Calculated properties

magnesium iodide, free-standing 2D crystal, uniaxial strain εyy = -0.8%, y in-plane and ⊥ shortest lattice vector | PBE | computed VBM–CBM gap: 3.60 eV
sodium niobium oxide (space group #160), (0001)-plane biaxial strain: -0.75% | PBE+D3(BJ)-ATM+SOC | strain energy per atom: 1.154 meV per atom | ⟨σ∥⟩ (tension positive): -2.014 GPa
NbO4W (space group #65), at p = 4 GPa | PBE | cell volume per atom: 11.4 Å³/atom
VWCN (space group R3m) | PBEsol | electronic DOS in a window of about ±0.2 eV centered on the Fermi energy: 0.448 states/eV per atom | average Fermi velocity: 4.556 10⁵ m/s
FeZnAsCl (space group Cm) | LDA | net spin moment: 0.00 μB per atom
CuCr2Se4 (space group Fd-3m) | PBE | electronic DOS in a window of about ±0.4 eV centered on the Fermi energy: 0.341 states/eV per atom | spin polarization near EF: 66.54 % | largest on-site spin moment: 2.736 Bohr magnetons [measured: ordered moment = 2.8079 μB (spinel, for Cr, 4.2 K, B site)]
GeSi3C4 (space group Cm), +1% biaxial strain in the (001) plane | PBEsol | electronic DOS in a window of about ±0.2 eV centered on the Fermi energy: 0.157 states/eV per atom
ClCsFRb (space group #99), +1.5% [110] uniaxial strain, lateral dimensions fixed | PBE (remark: without LO-TO splitting) | highest optical phonon frequency at Γ: 172 cm⁻¹
Hf3ZrO8 (space group P-42m) | PET-OMat-S+D3(BJ) (machine-learned potential) | cell volume per atom: 11.1 Å³/atom
scandium tantalate (space group #115), at p = 10 GPa | LDA | cell volume per atom: 9.6 Å³/atom
Bi2TiFeO6 (space group Amm2), -4.5% biaxial strain in the (001) plane | PBE | lattice parameter along the a axis: 6.838 Å | cell length b: 6.044 Å | cell parameter along the c axis: 7.398 Å | calculated density: 6.710 g/cm³ | nearest-neighbor distance averaged over all atoms: 1.930 Å | min. Ti–1NN distance: 1.808 Å
GeSi3O8 (space group P2/m) | r2SCAN | electron effective mass: 0.49 mₑ
titania (space group #60), at the lattice parameters of SnO2 | PBE | computed VBM–CBM gap: 2.17 eV [measured: TiO2 (Pbcn): band gap = 3.18 eV (powder, nanostructure, valence-loss EELS and UV-VIS diffuse reflectance)]
2H-tungsten diselenide (space group #194) | LDA+SOC | electron effective mass: 0.44 mₑ
CuGeTe2 (space group #123) | PBEsol | calculated density: 7.253 g/cm³ | nearest-neighbor distance averaged over all atoms: 2.798 Å | lattice parameter along the a axis: 4.002 Å | cell parameter along the c axis: 5.596 Å | ⟨dNN⟩ (Ge site, 6-fold coordination): 2.819 Å
Li2DyIn (space group Fm-3m) | PBE | spin polarization near EF: -94.08 % | largest on-site spin moment: 4.603 Bohr magnetons